Simulation summary

Within r2SCAN, orthorhombic Ga₄AlP₅ (space group Imm2, no. 44) (remark: without LO-TO splitting) is found to have a highest-frequency Γ mode without LO–TO splitting of 445 cm-1.
YbMn2Sb2 (space group P-3m1) was studied in r2SCAN (remark: not the ground state), where its electronic DOS in a window of about ±0.2 eV centered on the Fermi energy equals 1.109 states/eV per atom, its electron spin polarization in an energy window around E_F equals -16.68 % and its maximum site-projected spin moment equals 4.365 μB. Experiment gives it an ordered moment of 3.6 μB (trigonal CaAl2Si2-type, for Mn, neutron diffraction).
Within M06-SX, trigonal Ca₂In₂Se₅ (space group P3̄m1, no. 164) is found to have a computed minimum direct band gap of 1.304 eV.
tetragonal Ti₂Se (space group P4/nmm, no. 129) (same cell size and shape as Zr₂Se) was studied in revTPSS, where its electronic DOS in a window of about ±0.2 eV centered on the Fermi energy equals 0.674 states/eV per atom.
Within HSE12, D019 Fe₃Sn (space group P6₃/mmc, no. 194) (+1% [11̄00] uniaxial strain) is found to have a computed electronic band gap of 0.00 eV.
Cu7Ga (space group Fm-3m) was studied in PBEsol, where its B_0 equals 160 GPa.
tetragonal SnGe₃Si₆ (space group I4̄m2, no. 119) (-1% [110] uniaxial strain) was studied in PET-MAD-S 1.6 (machine-learned potential), where its E_strained − E_unstrained equals 0.550 meV per atom and its σ (uniaxial, tension positive) equals -0.817 GPa.
Within PBEsol, tetragonal CaSn₂S₃ (space group I4/mmm, no. 139) is found to have a wavenumber of the lowest-lying optical phonon at the Brillouin zone centre (negative if imaginary) of 52.58 cm-1.